Na4UO5 (I4/m): calculated and measured properties

Lattice constant a. Calculations give 7.488 Å with r²SCAN, 7.553 Å with GGA-PBEsol and 7.57 Å with HSE. Measurements give 7.557 Å and 7.549 Å (300 K, powder X-ray diffraction).

Lattice constant c. Calculations give 4.6 Å with GGA-PBEsol, 4.617 Å with HSE and 4.633 Å with r²SCAN. In the lab it is 4.641 Å, 4.633 Å (295 K) and 4.637 Å (300 K, powder X-ray diffraction).

Formation energy. Calculations give -2.551 eV/atom with r2SCAN+rVV10, -2.338 eV/atom with GGA-PBEsol, -2.549 eV/atom with r2SCAN+D4, -1.946 eV/atom with SOGGA11, -2.325 eV/atom with GGA-PBE, -2.457 eV/atom with SevenNet-0+D3(BJ) (machine-learned potential), -2.47 eV/atom with MACE-MPA-0 (machine-learned potential), -2.529 eV/atom with r²SCAN and -2.43 eV/atom with HSE. In the lab it is -2457 kJ/mol, or -2.5465 eV/atom (formation enthalpy, 298.15 K, solution calorimetry) and -2456.6 kJ/mol, or -2.5461 eV/atom (formation enthalpy, 298.15 K, weighted average, selected value, solution calorimetry).